Calculated properties

Au3TaSeTe3 (R3m)
functional: r2SCAN0
theoretical smallest direct gap: 2.907 eV

2H-WSe2, +1.8% shear deformation between [11-20] and [0001]
functional: HSE06+D3(BJ)
theoretical smallest direct gap: 1.940 eV
experimental value: WSe2 (P63/mmc): smallest direct gap = 1.69 eV (as the energy of the A exciton, extrapolated to 0 K, by reflectance contrast spectroscopy, on a flake 20 nm thick)

Fr2CaZnI6 (P-3m1)
functional: PBEsol
theoretical smallest direct gap: 2.053 eV

YLu3S8 (P1), in the YSc3S8 lattice
functional: r2SCAN
theoretical smallest direct gap: 2.337 eV

RbSbTe2 (R3m)
functional: PBEsol
theoretical smallest direct gap: 1.178 eV

rutile GeO2 (P42/mnm), +1.5% shear strain between [001] and [110]
functional: SOGGA11
theoretical smallest direct gap: 2.150 eV
experimental value: unstrained GeO2 (rutile, P42/mnm): optical gap = 5.35 eV (direct-allowed transition)

Mg3Zn2STe4 (Cm), on the lattice of Cd3Zn2STe4
functional: HSE06
theoretical smallest direct gap: 2.453 eV

ordered Mg0.2Cd0.4Zn0.4S (Imm2)
functional: r2SCAN
theoretical smallest direct gap: 2.181 eV

ordered LiMg0.5Hg0.5F3 (R3), uniaxial strain ε = +2% along [0001]
functional: M06-2X
theoretical smallest direct gap: 8.658 eV

α-V2O5 (Pmmn), [010] axis strained by +4.5%, remaining dimensions unchanged
functional: GW (G₀W₀@r2SCAN)
theoretical smallest direct gap: 3.815 eV
experimental value: unstrained V2O5 (Pmmn): smallest direct gap = 2.3 eV (powder, diffuse reflectance)

ordered Sn0.0625Ge0.75Si0.1875 (P3m1), +3% (0001) biaxial strain, out-of-plane dimension fixed
functional: HISS
theoretical smallest direct gap: 0.288 eV
elastic strain energy: 26.11 meV/atom
mean in-plane stress σ∥ (positive = tensile): 5.839 GPa

AlNO4 (P21)
functional: HSE06
theoretical smallest direct gap: 7.915 eV

YBiV2O8 (I-4m2)
functional: LDA
theoretical smallest direct gap: 2.952 eV
experimental value: Bi0.5Y0.5VO4 (alloy, I41/amd): band gap = 2.7 eV (diffuse reflectance onset)

SrZrSi2O7 (C2)
functional: HSEsol
theoretical smallest direct gap: 6.511 eV

La2Zn2AsSbO2 (P4mm), biaxially strained by +1.6% in the (001) plane
functional: HSE06
theoretical smallest direct gap: 0.789 eV
elastic strain energy: 4.905 meV/atom
mean in-plane stress σ∥ (positive = tensile): 2.355 GPa

Ba2Cu3AgO4 (C2/m), uniaxial strain ε = -1% along [010]
functional: LDA
theoretical smallest direct gap: 1.545 eV